Task: estimate the r2SCAN meta-GGA result for a neutral phosphorus vacancy (site 6 of 7) in Al6GaP7 in Cm (42-atom cell).
Answer: average nearest-neighbor outward relaxation at the defect site -0.167 angstrom and maximum displacement of a host atom from its unrelaxed position 0.240 angstrom

Q: What does PET-OMAD-S (machine-learned potential) give for a neutral selenium vacancy (site 3 of 3) in beta-Ga2Se3 in Cc (30-atom cell, Se-rich)?
A: The energy of formation is 2.5 eV.

Q: What does DFT-LDA give for nitrogen at the oxygen position (next to 3 Mg and 1 Ti) in ordered inverse spinel TiMg2O4 (1 in 16)?
A: The total magnetic moment per cell is 1 μB and the highest spin magnetic moment among all atomic sites is 0.472 μB.

Task: estimate the DFT (PBEsol) result for gold at the cadmium position in rock-salt CdS in Fm-3m (1 in 16).
Answer: substitution energy E_sub 1.6 eV

Task: estimate the PBE0@PBE result for the GaInSTe (100) surface in Pmn21 (8.2 Å film).
Answer: CBM depth below vacuum 4.5 eV

Q: What does rev-vdW-DF2 give for a two-dimensional structure of InBr in Cmcm (2 layers)?
A: The calculated minimum vertical band gap is 1.692 eV.
Experiment gives bulk InBr (Cmcm) a smallest direct gap of 2.33 eV (2 K, polarised reflection).

Q: What does DFT (PBE) give for the Zr2HfCN2 (10-10) surface in P-3m1 (8.4 Å film) (remark: doubtful: it includes the strain energy of another functional's geometry)?
A: The surface energy is 2.7 J/m2.

Task: estimate the HSE06@PBE result for Al3GaZnMgO8 in R3m.
Answer: calculated band gap 5.8 eV

Task: estimate the rigid-ion Morse (force field) result for TiMg2GeO6 in R3.
Answer: volume per atom 10 Å3/atom

Q: What does PET-OMat-S+D3(BJ) (machine-learned potential) give for GaAl5In6S6Se6 in P31m?
A: The formation enthalpy is -0.6 eV atom⁻¹.

Task: estimate the HSEsol result for ScInGa2Al4O12 in P1.
Answer: calculated band gap 5.0 eV

Q: What does optB88-vdW give for 3R-WS2?
A: The calculated band gap is 1.0 eV.
As measured, WS2 (R3m) has an optical gap of 2.07 eV (3R).

Task: estimate the PET-OMat-S (machine-learned potential) result for the AlNb (11-20) surface in P-6m2 (7.3 Å film).
Answer: surface energy 1.7 J/m2

Task: estimate the DFT (PBEsol) result for the (100) surface of LaIr2Si2 in P4/nmm (6.3 Å film).
Answer: mean nearest-neighbor separation 2.517 angstrom, film thickness (nucleus to nucleus) 4.339 angstrom and smallest interatomic separation 2.338 angstrom

Task: estimate the DFT (PBEsol) result for the (100) surface of BaNiS2 in P4/nmm (8.7 Å film).
Answer: mean nearest-neighbor separation 2.427 angstrom, film thickness (nucleus to nucleus) 6.667 angstrom and smallest interatomic separation 2.182 angstrom

Q: What does DFT (PBE) give for Ce3HfO8 in Pm-3m?
A: The mean electronic dielectric constant ε_∞ is 7.388, the n_avg (long-wavelength limit, mean over directions) is 2.718 and the Δn (n_e − n_o) is 0.000.

Q: What does PBE0@PBE give for the (010) surface of InGaN2 in Pmc21 (11.7 Å film)?
A: The calculated minimum vertical band gap is 2.081 eV.
In the lab, In0.5Ga0.5N (alloy, wurtzite, P63mc) shows a band gap of 1.75 eV (film, 295 K, optical absorption).

Task: estimate the r2SCAN meta-GGA result for silicon at the germanium position in Cu2Sb-type AlMnGe in P4/nmm (25% Si).
Answer: density of states within about 0.4 eV of the Fermi energy 0.334 states/eV per atom, spin polarisation of the electronic states near the Fermi level 31.35 %, total magnetic moment per cell 9.284 μB and highest spin magnetic moment among all atomic sites 2.515 μB

Q: What does DFT (PBEsol) give for the WN (10-10) surface in P63mc (5.0 Å film)?
A: The electron work function is 5.0 eV.
As measured, WN (phase not stated) has a work function of 5 eV.

Task: estimate the r2SCAN meta-GGA result for the t-ZrO2 (100) surface (3.6 Å film).
Answer: calculated minimum vertical band gap 4.182 eV
Measurements on ZrO2 (tetragonal, P42/nmc) find a smallest direct gap of 5.87 eV (film, nanostructure, 5 nm layers in Al2O3 nanolaminate, Al2O3 absorption subtracted, optical transmission and reflection).

Q: What does HSE06@PBE give for the Zn2CdS3 (100) surface in I-4m2 (5.9 Å film)?
A: The calculated band gap is 3.0 eV.

Q: What does optB86b-vdW give for CoNiGeSi in Pmn21?
A: The density of states within about 0.2 eV of the Fermi energy is 0.353 states/eV per atom.

Q: What does PW91 give for PtPdSe4O10 in P-1 (remark: doubtful: it includes the strain energy of another functional's geometry)?
A: The formation enthalpy is -0.7 eV atom⁻¹.

Task: estimate the DFT-LDA result for wurtzite MgTe.
Answer: calculated widest gap in the density of states around E_F 2.153 eV and calculated electronic gap between occupied and empty levels 2.153 eV
As measured, MgTe (P63mc) has a band gap of 3.49 eV (β, wurtzite, direct).

Q: What does SevenNet-l3i5 (machine-learned potential) give for AlMn2Ta in Fm-3m?
A: The volume per atom is 13 Å3/atom.

Q: What does PBE0@PBE give for Na2ReI6 in R-3?
A: The total magnetic moment per atom is 0.3 μB per atom.

Q: What does AM05 give for MoSi4C5 in P3m1?
A: The density of states within about 0.4 eV of the Fermi energy is 0.235 states/eV per atom.

Q: What does DFT-LDA give for Sn2AgAu in P-3m1?
A: The a is 4.292 angstrom, the lattice constant c is 5.486 angstrom, the D_calc is 10.29 g/cm^3, the mean nearest-neighbor separation is 2.775 angstrom and the smallest interatomic separation is 2.743 angstrom.

Q: What does DFT (PBEsol) give for a neutral O vacancy (2-fold site) in SrAl2B2O7 in R32 (36-atom cell)?
A: The average nearest-neighbor outward relaxation at the defect site is -0.308 angstrom and the maximum displacement of a host atom from its unrelaxed position is 0.308 angstrom.

Q: What does PET-OMat-S (machine-learned potential) give for rock-salt KCl in Fm-3m?
A: The formation enthalpy is -2.1 eV atom⁻¹.
In the lab, it shows a formation enthalpy of -104.4 kcal/mol, or -2.264 eV/atom (NaCl type, 298 K).

Task: estimate the DFT (PBE) result for SnSiO4 in P2.
Answer: a 5.922 angstrom, b 5.252 angstrom, lattice constant c 9.055 angstrom, D_calc 3.730 g/cm^3, mean nearest-neighbor separation 1.726 angstrom and interaxial angle β in the conventional cell 91.56 °

Task: estimate the r2SCAN meta-GGA result for neutral phosphorus on the aluminum site (4-fold site) in Al2NP in R3m (28-atom cell, from the pure elements).
Answer: energy of formation 2.6 eV